DFT-LDA predicts that hexagonal SrNiO3 in P63/mmc (-1.5% uniaxial strain along [1-100]) has a calculated E_g of 1.02 eV. GGA-PBEsol predicts that orthorhombic NiCo2FeMn in Fmm2 ((001) plane strained biaxially by -1.2%) has a calculated E_g of 0.00 eV. TPSS gives tetragonal TiCdO3 in I4/mcm a calculated E_g of 1.84 eV. When TiCdO3 (phase not stated) is measured, the band gap is 2.8 eV. HSE06 hybrid DFT gives rhombohedral Zn7Nb6 in R-3m a calculated E_g of 0.00 eV. HSEsol+SOC predicts that orthorhombic VMoSi in Pnma has a calculated E_g of 0.00 eV. GGA-PBEsol gives tetragonal GaNi3Co4 in I4/mmm (in the Pt4Ni3Ga lattice) a calculated E_g of 0.00 eV. HISS gives PtNb2S4Se2 in C2/m a calculated E_g of 0.00 eV. rVV10 gives monoclinic MoWNbSe6 in Cm (at p = 2 GPa) a calculated E_g of 0.00 eV. rSCAN predicts that orthorhombic Ga3AlPBi3 in Pmm2 has a calculated E_g of 0.00 eV. DD-RSH-CAM gives C22H12Te4 in P-1 a calculated E_g of 1.99 eV. HSE06 hybrid DFT gives tetragonal CuNi4Pt3 in I4/mmm (at p = 10 GPa) a calculated E_g of 0.00 eV. WC gives monoclinic ordered Ti0.5Zr0.5O2 in C2/m (uniaxially strained by +3% along [001]) a calculated E_g of 3.10 eV. Experimentally, unstrained Ti0.5Zr0.5O2 (alloy, Pbcn) has a band gap of 3.65 eV (diffuse reflectance at room temperature). HSE12s gives orthorhombic SnCoCuSe4 in Imma (in the CuCoSnS4 lattice) a calculated E_g of 0.66 eV. MGGAC predicts that CsInTlBi in R3m (on the lattice of CsLiTlBi) has a calculated E_g of 0.31 eV. DFT-LDA gives PtPd2Te3Se3 in R3 a calculated E_g of 0.00 eV. HSE06 hybrid DFT gives orthorhombic ZrPbSe3 in Amm2 a calculated E_g of 0.59 eV. HSE12s predicts that monoclinic B6As5Sb in Cm ((001) plane strained biaxially by -1%) has a calculated E_g of 1.31 eV. GGA-PBEsol gives MnReB8 in P2/m a calculated E_g of 0.00 eV. HSE06 hybrid DFT predicts that trigonal ZnHgMg2Te4 in P3m1 has a calculated E_g of 1.38 eV. HSE06 hybrid DFT gives monoclinic TiHf2SiO8 in P2/m (at p = 6 GPa) a calculated E_g of 3.81 eV. sX-LDA predicts that Au2GeSe3 in Cc has a calculated E_g of 1.37 eV. HSEsol gives scheelite-type CaMoO4 in I41/a (+0.8% biaxial strain in the (100) plane) a calculated E_g of 4.98 eV. In experiments on unstrained CaMoO4 (tetragonal scheelite, I41/a), the band gap is 3.79 eV (powder, UV-vis diffuse reflectance). HSE06+D3 predicts that monoclinic TeAsI in Pm (Pm ordering, 67% unlike pairs) has a calculated E_g of 1.10 eV. r2SCAN+D3(BJ) gives tetragonal SnIn2MgN4 in I-42m a calculated E_g of 0.67 eV. HSE06 hybrid DFT gives C15 Ni2Sc (uniaxially strained by +1% along [001]) a calculated E_g of 0.00 eV. evGW0@r2SCAN gives orthorhombic CO2 in Cmce a calculated E_g of 10.92 eV. r2SCAN meta-GGA gives monoclinic PNO in Cc a calculated E_g of 5.80 eV. r2SCAN meta-GGA predicts that monoclinic InAlW2S8 in C2/m (C2/m ordering, 100% unlike pairs) has a calculated E_g of 0.31 eV. r2SCAN meta-GGA predicts that Co4CuAl5 in R-3m (+3% biaxial strain in the (0001) plane, other dimensions held) has a calculated E_g of 0.00 eV. DD-RSH-CAM predicts that trigonal W2HfO8 in P-3m1 ((0001) plane strained biaxially by +2%) has a calculated E_g of 6.48 eV. GGA-PBEsol predicts that 9R-ZnS in R3m has a calculated E_g of 2.13 eV. In experiments on ZnS (phase not stated), the band gap is 3.68 eV (300 K, direct). LAK predicts that cubic YB6 in Pm-3m ((110) plane strained biaxially by +2%) has a calculated E_g of 0.00 eV.